DFT results

1. Hf$_{4}$Ta$_{3}$ (I4/mmm): PBEsol density of states within about 0.2 eV of the Fermi level 1.669 states/eV per atom, shear modulus (Hill average) 36.42 GPa, Young's modulus (Hill average) 100.2 GPa, elastic constant C11 166.6 GPa, elastic constant C12 130.8 GPa, elastic constant C13 115.5 GPa
2. CoPt2Ni3 (Pmmm), at 4 GPa: PBEsol (remark: doubtful: two programs disagree under PBEsol) net magnetic moment 0.7 μB per atom
3. Zr$_{27}$O$_{49}$ (P3m1), -0.8% biaxial strain in the (11-20) plane: r2SCAN strain normal to the (11-20) plane 0.778 %
4. Sc3C2Ge (P63/mmc), -0.75% biaxial strain in the (11-20) plane: PBEsol strain normal to the (11-20) plane 0.809 %
5. HgMg$_{2}$S$_{2}$Te (I-4m2): PBEsol calculated smallest direct gap 1.034 eV
6. W$_{8}$Ta$_{2}$Zr (C2/m): EAM (force field) (remark: without LO-TO splitting) highest zone-center phonon frequency 238 cm⁻¹
7. MnLaO$_{3}$ (P4/mbm): PBEsol volume 11 Å³ per atom [experiment: MnLaO3 (Pnma): volume = 12.14 Å³/atom (diffraction)]
8. Sn$_{2}$PbBaO$_{6}$ (Amm2), +0.5% biaxial strain in the (001) plane: r2SCAN volume 14 Å³ per atom